First-principles data

1. RuCoNiSi6 (space group P3m1), at 20 GPa: SevenNet-0 (machine-learned potential) (remark: doubtful: it relaxed to a cell whose proportions differ from the given one's by over 8%) atomic volume 12.5 Å3/atom
2. bismuth monoselenide (space group P63mc): GFN1-xTB (tight binding) atomic volume 26.7 Å3/atom; vs experimental value: BiSe (Fm-3m): volume 26.87 Å³/atom (diffraction)